At the HSE06 hybrid DFT level, SiSSe (P3m1) shows a calculated lowest direct band-gap energy E$_{dir}$ of 2.277 eV.

According to DFT (PBE), MnP-type PdGe has an atomic volume of 17 Å3/atom. When it is measured, the volume is 15.75 Å³/atom (diffraction).

According to r2SCAN+rVV10, RuFe$_{2}$Pd intermetallic (P4/mmm) (-2.4% biaxial strain in the (001) plane) (remark: doubtful) has a near-Fermi-level density of states (DOS, window half-width ≈ 0.4 eV) of 0.766 states/eV per atom and a maximum local spin moment of 3.352 μB.

According to DFT (PBEsol), strontium copper cobalt nitride (Sr$_{4}$CuCoN$_{4}$) (C2/m) (+0.5% biaxial strain in the (001) plane) (remark: doubtful: the gap is so narrow that the bands may be crossed or inverted) has a calculated lowest direct band-gap energy E$_{dir}$ of 0.149 eV.

According to DFT (PBEsol), La2In (P63/mmc) has a heat of formation of -0.4 eV atom⁻¹.

At the rVV10 level, Ge$_{2}$SbScTe$_{5}$ (P3m1) (+3.6% biaxial strain in the (0001) plane, other dimensions held) shows an average nearest-neighbor distance of 3.007 Å, a minimum first-shell distance around Te of 2.957 Å and a longest Te–neighbour distance in the first coordination sphere of 3.235 Å.

According to DFT (PBEsol), a 2D sheet of tantalum telluride (TaTe$_{2}$) has a near-Fermi-level density of states (DOS, window half-width ≈ 0.2 eV) of 1.003 states/eV per atom and an average in-plane Young's modulus Y$_{2D}$ of 67.44 N/m.

At the DFT (PBE) level, BaFe$_{3}$Pb$_{6}$ intermetallic (Cmcm) shows an atomic volume of 27 Å3/atom.